{"compound": "rock-salt CaS", "space_group": "Fm-3m", "system": "+1.6% biaxial strain in the (111) plane", "method": "DFT-LDA", "theoretical band gap [eV]": 1.96, "experiment": "unstrained CaS (Fm-3m): band gap 4.5 eV"}